Computed values

- minium (Pb₃O₄): SCAN formation energy -1.04 eV per atom [measured: formation enthalpy -718.6 kJ/mol (298 K, Kubaschewski thermochemical tables)]
- Al3 H3 Mn2 O14 Si3 [P2₁/m, no. 11]: revPBE+D3 (remark: D3 may have made this false) spin contribution to the Mn magnetic moment 4.16 μB
- La2 Mg1 O6 Ti1 [P2₁/c, no. 14]: HSE06+D3 theoretical Eg 5.05 eV
- n = 2 Ruddlesden–Popper Sr₃Ti₂O₇, r2SCAN-optimized structure: an optimally tuned hybrid with spin-orbit coupling theoretical lowest direct bandgap 4.18 eV